{"compound": "NbSe2", "space_group": "P63/mmc, hexagonal", "method": "r2SCAN+rVV10", "site magnetic moment (max.) [μB]": 0.44, "saturation magnetization [T]": 0.00, "magnitude of the spin polarization at the Fermi level [%]": 0.00, "lowest energy among non-FM spin configurations, referenced to FM [meV per magnetic atom]": -5}
{"compound": "Na2Cu(SO4)2", "space_group": "P-1", "method": "r2SCAN+U+rVV10", "remark": "the magnetic order is undecided", "site magnetic moment (max.) [μB]": 0.72, "saturation magnetization [T]": 0.07, "lowest energy among non-FM spin configurations, referenced to FM [meV per magnetic atom]": 0.0}
{"compound": "Sr6Cr2Ge3MoO18", "space_group": "P-3m1, trigonal", "method": "r²SCAN", "site magnetic moment (max.) [μB]": 2.24, "saturation magnetization [T]": 0.00, "lowest energy among non-FM spin configurations, referenced to FM [meV per magnetic atom]": -39}
{"compound": "Mn4FeGe3", "space_group": "P-31m", "method": "r²SCAN", "site magnetic moment (max.) [μB]": 3.45, "saturation magnetization [T]": 1.58, "magnitude of the spin polarization at the Fermi level [%]": 15, "lowest energy among non-FM spin configurations, referenced to FM [meV per magnetic atom]": 90, "experiment": "Mn0.8Fe0.2Ge0.6 (alloy, P63/mcm): saturation moment per atom 1.469 μB (saturation moment per metal atom)"}
{"compound": "Sr4Ca4Co5Fe3O24", "space_group": "P1", "method": "r²SCAN", "site magnetic moment (max.) [μB]": 2.88, "saturation magnetization [T]": 0.68, "magnitude of the spin polarization at the Fermi level [%]": 85, "lowest energy among non-FM spin configurations, referenced to FM [meV per magnetic atom]": 11}
{"compound": "Sr4NiWO8", "space_group": "Cmmm, orthorhombic", "method": "r²SCAN", "site magnetic moment (max.) [μB]": 1.63, "saturation magnetization [T]": 0.00, "lowest energy among non-FM spin configurations, referenced to FM [meV per magnetic atom]": -18.1}
{"compound": "Ba2MnCu2", "space_group": "P3m1, trigonal", "method": "r2SCAN+rVV10", "remark": "the magnetic order is undecided", "site magnetic moment (max.) [μB]": 3.92, "saturation magnetization [T]": 0.33, "magnitude of the spin polarization at the Fermi level [%]": 51, "lowest energy among non-FM spin configurations, referenced to FM [meV per magnetic atom]": 0.5}
{"compound": "MnTi2O6", "space_group": "Pnnm, orthorhombic", "method": "r²SCAN", "site magnetic moment (max.) [μB]": 2.50, "saturation magnetization [T]": 0.00, "lowest energy among non-FM spin configurations, referenced to FM [meV per magnetic atom]": -5}
{"compound": "NiSiF6", "space_group": "R-3, rhombohedral", "method": "r2SCAN+U", "remark": "the magnetic order is undecided", "site magnetic moment (max.) [μB]": 1.78, "saturation magnetization [T]": 0.27, "lowest energy among non-FM spin configurations, referenced to FM [meV per magnetic atom]": 0.0}
{"compound": "Al7RuWSi15O42(O2)3", "space_group": "P1, triclinic", "method": "r2SCAN+rVV10", "site magnetic moment (max.) [μB]": 2.73, "saturation magnetization [T]": 0.07}
{"compound": "ZnV7O16", "space_group": "Pm, monoclinic", "method": "r²SCAN", "site magnetic moment (max.) [μB]": 0.75, "saturation magnetization [T]": 0.21, "magnitude of the spin polarization at the Fermi level [%]": 100, "lowest energy among non-FM spin configurations, referenced to FM [meV per magnetic atom]": 8}
{"compound": "LaBi8Fe7(BO3)16", "space_group": "P-1", "method": "r2SCAN+U", "remark": "the magnetic order is undecided", "site magnetic moment (max.) [μB]": 4.05}
{"compound": "RaCo2F6", "space_group": "Fm-3m", "method": "HSE", "site magnetic moment (max.) [μB]": 2.65, "saturation magnetization [T]": 0.00}
{"compound": "PbGd15O24", "space_group": "P1, triclinic", "method": "r²SCAN", "remark": "the magnetic order is undecided", "site magnetic moment (max.) [μB]": 6.85, "saturation magnetization [T]": 0.00, "lowest energy among non-FM spin configurations, referenced to FM [meV per magnetic atom]": -5}
{"compound": "NiCo3Ge6Te6", "space_group": "R-3, rhombohedral", "method": "r²SCAN", "remark": "the magnetic order is undecided", "site magnetic moment (max.) [μB]": 0.24, "saturation magnetization [T]": 0.03, "magnitude of the spin polarization at the Fermi level [%]": 38, "lowest energy among non-FM spin configurations, referenced to FM [meV per magnetic atom]": 1}
{"compound": "Ba2NbO4", "space_group": "I4/mmm, tetragonal", "method": "r²SCAN", "site magnetic moment (max.) [μB]": 0.25, "saturation magnetization [T]": 0.00, "magnitude of the spin polarization at the Fermi level [%]": 0.00, "lowest energy among non-FM spin configurations, referenced to FM [meV per magnetic atom]": -10}
{"compound": "LiGdGe30Te24Se8", "space_group": "Cm", "method": "r2SCAN+rVV10", "remark": "the magnetic order is undecided", "site magnetic moment (max.) [μB]": 7.04}
{"compound": "CsNb3O7", "space_group": "Pnma", "method": "r²SCAN", "remark": "the magnetic order is undecided", "site magnetic moment (max.) [μB]": 0.32, "saturation magnetization [T]": 0.13, "lowest energy among non-FM spin configurations, referenced to FM [meV per magnetic atom]": 0.0}
{"compound": "Mn2Co2CuSb2", "space_group": "P-4m2", "method": "r²SCAN", "remark": "the magnetic order is undecided", "site magnetic moment (max.) [μB]": 3.86, "saturation magnetization [T]": 0.00, "magnitude of the spin polarization at the Fermi level [%]": 0.00, "lowest energy among non-FM spin configurations, referenced to FM [meV per magnetic atom]": -1}
{"compound": "Sm5TlSi2", "space_group": "I4/mcm, tetragonal", "method": "r2SCAN+rVV10", "remark": "4f moments left out; the magnetic order is undecided", "site magnetic moment (max.) [μB]": 0.03, "saturation magnetization [T]": 0.02, "magnitude of the spin polarization at the Fermi level [%]": 10}
{"compound": "Sr6Ru5O18", "space_group": "P21/c, monoclinic", "method": "r²SCAN", "remark": "the magnetic order is undecided", "site magnetic moment (max.) [μB]": 1.33, "saturation magnetization [T]": 0.00, "magnitude of the spin polarization at the Fermi level [%]": 0.00, "lowest energy among non-FM spin configurations, referenced to FM [meV per magnetic atom]": -44}
{"compound": "Sr6Mn2TiGe3O18", "space_group": "Pmmm", "method": "r²SCAN", "site magnetic moment (max.) [μB]": 2.44, "saturation magnetization [T]": 0.00, "lowest energy among non-FM spin configurations, referenced to FM [meV per magnetic atom]": -39.2}
{"compound": "Co3(BO3)2", "space_group": "Pnnm, orthorhombic", "method": "r2SCAN+U", "remark": "the magnetic order is undecided", "site magnetic moment (max.) [μB]": 2.63, "saturation magnetization [T]": 0.33, "lowest energy among non-FM spin configurations, referenced to FM [meV per magnetic atom]": -8}
{"compound": "Tb2Co2I", "space_group": "P63/mmc, hexagonal", "method": "r²SCAN", "remark": "4f moments left out; the magnetic order is undecided", "site magnetic moment (max.) [μB]": 1.66, "saturation magnetization [T]": 0.27, "magnitude of the spin polarization at the Fermi level [%]": 17, "lowest energy among non-FM spin configurations, referenced to FM [meV per magnetic atom]": 3}